Compound  Space group  Method  Calculated smallest direct gap [eV]  experiment
MgNb2O6  Amm2  DFT-HSE06  5.187  MgNb2O6 (Pbcn): optical gap 4.2 eV (single crystal, 15 K, optical absorption edge)
tetragonal Al1 Mg2 Na1 S4  #121  DFT-PBEsol  3.285  -